DFT results

Co2 Ni9 Pt1 (space group P-3m1)
functional: DFT-PBE
near-Fermi-level density of states (DOS, window half-width ≈ 0.4 eV): 1.435 states/eV per atom
spin polarisation of the electronic states near the Fermi level: -67.86 %
largest local magnetic moment (spin contribution): 1.828 μ_B

NbS2 (space group P42/mnm), (001) surface, 4.9 Å film
functional: vdW-DF-C09
calculated bandgap: 0.00 eV
experiment: bulk NbS2 (P63/mmc): band gap = 0 eV (a metal, no gap)

B1 C1 Nb2 Ta2 (space group P-3m1)
functional: PET-OMAD-S (machine-learned potential)
remark: without LO-TO splitting
highest Γ-point phonon frequency: 653 1/cm

Mo2 Ta1 W2 (space group I4/mmm)
functional: EAM (force field)
mean atomic volume: 16.2 Å^3/atom

Fe1 H4 Mn1 O4 (space group P2/m), ultrathin sheet, 1 layer thick
functional: r2SCAN+rVV10
remark: not the ground state
electron affinity: 1.26 eV

C2 N3 Nb2 W3 (space group P-6m2)
functional: r2SCAN+rVV10
near-Fermi-level density of states (DOS, window half-width ≈ 0.4 eV): 0.255 states/eV per atom

Br1 H2 Li1 O1 (space group Cmcm), Se-on-Br substitution (SeBr), substituted fraction x = 1/8
functional: SevenNet-l3i5 (machine-learned potential)
substitutional energy: 2.29 eV

YAl2InN4 (space group Cmmm)
functional: DFT-PBE
crystallographic density D_x: 5.620 g/cc
average distance from each atom to its closest neighbor: 2.240 Å
cell parameter a: 6.376 Å
unit cell dimension b: 8.991 Å
lattice parameter c: 3.234 Å
mean separation ⟨d⟩ between aluminum and its 6 closest neighbors: 2.263 Å

S2 Ta1, ultrathin sheet
functional: DFT (LDA)
vacuum work function: 5.36 eV

chalcopyrite CdSnAs2
functional: DFT-r2SCAN
cell parameter a: 6.157 Å
lattice parameter c: 12.00 Å
experiment: a = 6.092 Å (chalcopyrite, X-ray diffraction)

Cr1 O3 (space group Ama2), Cl-on-O substitution (ClO) (site 3 of 3), substituted fraction x = 1/24
functional: DFT-r2SCAN
net spin magnetisation per cell: 1 μ_B
largest local magnetic moment (spin contribution): 0.468 μ_B

AgBiPCl, S substituting for P in a sheet, under +1% of biaxial strain in its plane, 25% S
functional: WC
remark: doubtful: the moment doesn't fit the electron count, so bands are partly filled on this k-mesh
calculated ε(lowest unoccupied) − ε(highest occupied): 0.000 eV

C4 Hf1 Mo2 Ti1 (space group C2/m)
functional: DFT-PBE
minimum nearest-neighbour distance: 2.121 Å

Mo1 S2 Se2 W1 (space group Cm), ultrathin sheet, 1 layer thick
functional: DFT (LDA)
electron affinity: 4.18 eV

Hf3TiS8 (space group P2/m), sheet, 1 layer
functional: DFT (LDA)
valence band maximum below the vacuum level: 6.30 eV

SnSi3O8 (space group Immm), neutral Si vacancy (4-fold site), 36-atom cell, from the pure elements
functional: DFT-PBE
formation energy: 11.97 eV

3R-MoS2 (space group R3m), ultrathin sheet, 1 layer thick
functional: r2SCAN+rVV10
electron affinity: 4.23 eV
experiment: MoS2 (P63/mmc): electron affinity = 4 eV

Sb2Se3 (space group Pnma), sheet, 1 layer
functional: HSE06@PBE
calculated bandgap: 1.33 eV
experiment: bulk Sb2Se3 (Pnma): band gap = 1.2 eV (300 K)

Ag1 Al3 Na2 O6 (space group C2/m)
functional: DFT-PBEsol
formation energy from the elements: -2.33 eV atom⁻¹

Co1 Sn2 (space group I4/mcm)
functional: DFT-PBE
formation energy from the elements: -0.05 eV atom⁻¹

Br2 Mo1 O2 (space group Cc), ultrathin sheet, N = 2 layers
functional: HSE06@PBE
remark: doubtful: the step to a band edge, which was taken from another method's bands, may not hold here
electron affinity: 5.33 eV

Mg3 O4 Zn1 (space group P3m1), (11-20)-oriented surface, t_film = 4.9 Å
functional: HSE06@PBE
electron affinity: 2.85 eV

As2 Ba2 Sn1 (space group Cmc2_1)
functional: PET-MAD-S 1.6 (machine-learned potential)
Debye temperature derived from elastic moduli: 190.3 K

Mo1 Se3 Te1 W1 (space group C2/m), ultrathin sheet, 1 layer thick
functional: PBE+D3(BJ)
remark: doubtful
valence band maximum below the vacuum level: 5.24 eV